Calculations on monoclinic FeSc4Te(010) [C2/c, #15] (12.1 Å slab) with r2SCAN yield a density of states N(E) averaged over approximately E_F ± 0.2 eV of 1.058 states/eV per atom.

Calculations on hydrogen at the oxygen position (HO) (6-fold site) in tetragonal Nb4BaO6 [P4/mmm, #123] (site fraction 1/24) with r2SCAN+D3(BJ) yield a substitution energy of 4.29 eV.

With DSH, we obtain for a neutral vacant strontium site (VSr) in monoclinic InSr2SbO6 [C2/m, #12] (calculated in a cell of 30 atoms) (remark: doubtful: the run may have ended in a false, metastable or unconverged electronic or spin state) a calculated largest energy gap near the Fermi level of 1.687 eV, a calculated highest occupied to lowest unoccupied eigenvalue gap of 0.000 eV and a maximum atom-resolved spin moment of 0.832 Bohr magnetons. In experiments on undoped InSr2SbO6 (P21/c), the band gap is 4.2 eV (powder, diffuse reflectance).

With vdW-DF-C09, we obtain for hexagonal GaIrSc(10-10) [P-62m, #189] (18.2 Å slab) (remark: doubtful: it includes the strain energy of another functional's geometry) a surface energy γ of 2.03 J/m2.